Calculated properties

AgZnGaSe3 in Cm by r²SCAN+rVV10 => pressure shift rate of the highest-frequency vibrational mode 5.6 cm-1/GPa, −d ln ω_max/d ln V 1.28, minimum Grüneisen coefficient of vibrational modes with wavenumbers of at least 50 cm-1 -1.1, bulk modulus B 63 GPa
LuPd2Sn in Fm-3m by DFT-r2SCAN => pressure shift rate of the highest-frequency vibrational mode 2.1 cm-1/GPa, −d ln ω_max/d ln V 2.00, minimum Grüneisen coefficient of vibrational modes with wavenumbers of at least 50 cm-1 2.0, bulk modulus B 128 GPa
anhydrous calcium tartrate in C2221 by DFT-r2SCAN => pressure shift rate of the highest-frequency vibrational mode -20.1 cm-1/GPa, −d ln ω_max/d ln V -0.32, minimum Grüneisen coefficient of vibrational modes with wavenumbers of at least 50 cm-1 -1.8, bulk modulus B 53 GPa
MgCu2-type SrAl2 in Fd-3m by DFT-r2SCAN => pressure shift rate of the highest-frequency vibrational mode 12.6 cm-1/GPa, −d ln ω_max/d ln V 2.27, minimum Grüneisen coefficient of vibrational modes with wavenumbers of at least 50 cm-1 1.07, bulk modulus B 52 GPa
L12 NbZn3 by DFT-r2SCAN => pressure shift rate of the highest-frequency vibrational mode 3.4 cm-1/GPa, −d ln ω_max/d ln V 1.88, minimum Grüneisen coefficient of vibrational modes with wavenumbers of at least 50 cm-1 1.4, bulk modulus B 136 GPa
Ba3SiS5 in Pnma by r²SCAN+rVV10 => pressure shift rate of the highest-frequency vibrational mode 6.9 cm-1/GPa, −d ln ω_max/d ln V 0.55, minimum Grüneisen coefficient of vibrational modes with wavenumbers of at least 50 cm-1 0.37, bulk modulus B 45 GPa
delta-Ni2Al3 by DFT-r2SCAN => pressure shift rate of the highest-frequency vibrational mode 4.4 cm-1/GPa, −d ln ω_max/d ln V 1.66, minimum Grüneisen coefficient of vibrational modes with wavenumbers of at least 50 cm-1 1.11, bulk modulus B 145 GPa
ordered Ba0.25Sr0.75O in Cmmm by DFT-r2SCAN => pressure shift rate of the highest-frequency vibrational mode 5.8 cm-1/GPa, −d ln ω_max/d ln V 1.16, minimum Grüneisen coefficient of vibrational modes with wavenumbers of at least 50 cm-1 0.3, bulk modulus B 88 GPa
Ba5Au2O8 in I4/mmm by DFT-r2SCAN => pressure shift rate of the highest-frequency vibrational mode 5.3 cm-1/GPa, −d ln ω_max/d ln V 0.85, minimum Grüneisen coefficient of vibrational modes with wavenumbers of at least 50 cm-1 -0.1, bulk modulus B 89 GPa
B1 yttrium monoarsenide by DFT-r2SCAN => pressure shift rate of the highest-frequency vibrational mode 4.7 cm-1/GPa, −d ln ω_max/d ln V 2.18, minimum Grüneisen coefficient of vibrational modes with wavenumbers of at least 50 cm-1 2.18, bulk modulus B 81 GPa
filled β-Mn-type Mo3Pd2N by DFT-r2SCAN => pressure shift rate of the highest-frequency vibrational mode 4.5 cm-1/GPa, −d ln ω_max/d ln V 2.39, minimum Grüneisen coefficient of vibrational modes with wavenumbers of at least 50 cm-1 1.64, bulk modulus B 286 GPa; vs lab value: bulk modulus 333 GPa (cubic, 300 K, high-pressure powder XRD in diamond-anvil cell)
InGa2MoO6 in C2/c by r²SCAN+U => pressure shift rate of the highest-frequency vibrational mode 4.9 cm-1/GPa, −d ln ω_max/d ln V 1.15, minimum Grüneisen coefficient of vibrational modes with wavenumbers of at least 50 cm-1 -1.5, bulk modulus B 170 GPa
CuPdO2 in Pmna by DFT-r2SCAN => pressure shift rate of the highest-frequency vibrational mode 5.0 cm-1/GPa, −d ln ω_max/d ln V 1.32, minimum Grüneisen coefficient of vibrational modes with wavenumbers of at least 50 cm-1 0.0, bulk modulus B 166 GPa
hübnerite (manganese tungsten oxide) by r²SCAN+U => pressure shift rate of the highest-frequency vibrational mode 2.2 cm-1/GPa, −d ln ω_max/d ln V 0.34, minimum Grüneisen coefficient of vibrational modes with wavenumbers of at least 50 cm-1 -0.22, bulk modulus B 138 GPa; vs lab value: bulk modulus 131 GPa (single crystal, high-pressure single-crystal diffraction of Macavei and Schulz)
AuPS4 in P-1 by r²SCAN+rVV10 => pressure shift rate of the highest-frequency vibrational mode 4.8 cm-1/GPa, −d ln ω_max/d ln V 0.07, minimum Grüneisen coefficient of vibrational modes with wavenumbers of at least 50 cm-1 -0.6, bulk modulus B 8.9 GPa
tetragonal zircon BiVO4 in I41/amd by DFT-r2SCAN => pressure shift rate of the highest-frequency vibrational mode 5.5 cm-1/GPa, −d ln ω_max/d ln V 0.76, minimum Grüneisen coefficient of vibrational modes with wavenumbers of at least 50 cm-1 -13.3, bulk modulus B 121 GPa; vs lab value: BiVO4 (C2/c): bulk modulus 150 GPa
cubic strontium tin oxide by DFT-r2SCAN => pressure shift rate of the highest-frequency vibrational mode 9.1 cm-1/GPa, −d ln ω_max/d ln V 2.17, minimum Grüneisen coefficient of vibrational modes with wavenumbers of at least 50 cm-1 0.43, bulk modulus B 167 GPa
Sb4Te3 in R-3m by r²SCAN+rVV10 => pressure shift rate of the highest-frequency vibrational mode 0.3 cm-1/GPa, −d ln ω_max/d ln V 0.05, minimum Grüneisen coefficient of vibrational modes with wavenumbers of at least 50 cm-1 -0.01, bulk modulus B 31 GPa
BaCd2Ge2 in I4/mmm by DFT-r2SCAN => pressure shift rate of the highest-frequency vibrational mode 8.1 cm-1/GPa, −d ln ω_max/d ln V 1.96, minimum Grüneisen coefficient of vibrational modes with wavenumbers of at least 50 cm-1 1.4, bulk modulus B 52 GPa
HfVO4 in C2/m by r²SCAN+U => pressure shift rate of the highest-frequency vibrational mode 4.9 cm-1/GPa, −d ln ω_max/d ln V 0.80, bulk modulus B 147 GPa
TiAu4 in I4/m by DFT-r2SCAN => pressure shift rate of the highest-frequency vibrational mode 2.6 cm-1/GPa, −d ln ω_max/d ln V 1.99, minimum Grüneisen coefficient of vibrational modes with wavenumbers of at least 50 cm-1 1.99, bulk modulus B 157 GPa
HfV2Ga4 in I4/mmm by DFT-r2SCAN => pressure shift rate of the highest-frequency vibrational mode 4.1 cm-1/GPa, −d ln ω_max/d ln V 1.71, minimum Grüneisen coefficient of vibrational modes with wavenumbers of at least 50 cm-1 1.3, bulk modulus B 128 GPa
Y5Si3 in P63/mcm by DFT-r2SCAN => pressure shift rate of the highest-frequency vibrational mode 5.3 cm-1/GPa, −d ln ω_max/d ln V 1.38, minimum Grüneisen coefficient of vibrational modes with wavenumbers of at least 50 cm-1 0.6, bulk modulus B 75 GPa
orthorhombic disilver sulfate in Fddd by DFT-r2SCAN => pressure shift rate of the highest-frequency vibrational mode 5.9 cm-1/GPa, −d ln ω_max/d ln V 0.35, minimum Grüneisen coefficient of vibrational modes with wavenumbers of at least 50 cm-1 -3.9, bulk modulus B 64 GPa
YMn3Al4O12 in Im-3 by r²SCAN+U => pressure shift rate of the highest-frequency vibrational mode 4.3 cm-1/GPa, −d ln ω_max/d ln V 1.42, minimum Grüneisen coefficient of vibrational modes with wavenumbers of at least 50 cm-1 0.65, bulk modulus B 229 GPa
Hf2Mn in Fd-3m by DFT-r2SCAN => pressure shift rate of the highest-frequency vibrational mode 2.8 cm-1/GPa, −d ln ω_max/d ln V 1.24, minimum Grüneisen coefficient of vibrational modes with wavenumbers of at least 50 cm-1 0.5, bulk modulus B 98 GPa
Li2TaNbO6 in P4mm by DFT-r2SCAN => pressure shift rate of the highest-frequency vibrational mode 7.9 cm-1/GPa, −d ln ω_max/d ln V 1.12, bulk modulus B 130 GPa
Ba5Ru2O10 in C2221 by DFT-r2SCAN => pressure shift rate of the highest-frequency vibrational mode 5.5 cm-1/GPa, −d ln ω_max/d ln V 0.61, minimum Grüneisen coefficient of vibrational modes with wavenumbers of at least 50 cm-1 -0.2, bulk modulus B 82 GPa
M'-LuTaO4 in P2/c by DFT-r2SCAN => pressure shift rate of the highest-frequency vibrational mode 2.8 cm-1/GPa, −d ln ω_max/d ln V 0.40, bulk modulus B 114 GPa
AgCuIn2Se4 in I-4 by r²SCAN+rVV10 => pressure shift rate of the highest-frequency vibrational mode 5.6 cm-1/GPa, −d ln ω_max/d ln V 1.55, minimum Grüneisen coefficient of vibrational modes with wavenumbers of at least 50 cm-1 -1.1, bulk modulus B 60 GPa
divanadium pentoxide in Cmcm by r²SCAN+rVV10 => pressure shift rate of the highest-frequency vibrational mode -1.1 cm-1/GPa, −d ln ω_max/d ln V -0.03, minimum Grüneisen coefficient of vibrational modes with wavenumbers of at least 50 cm-1 -1.6, bulk modulus B 24 GPa; vs lab value: V2O5 (Pmmn): bulk modulus 50 GPa
Ti4CN3 in Pm-3m by DFT-r2SCAN => pressure shift rate of the highest-frequency vibrational mode 3.0 cm-1/GPa, −d ln ω_max/d ln V 1.41, minimum Grüneisen coefficient of vibrational modes with wavenumbers of at least 50 cm-1 1.28, bulk modulus B 289 GPa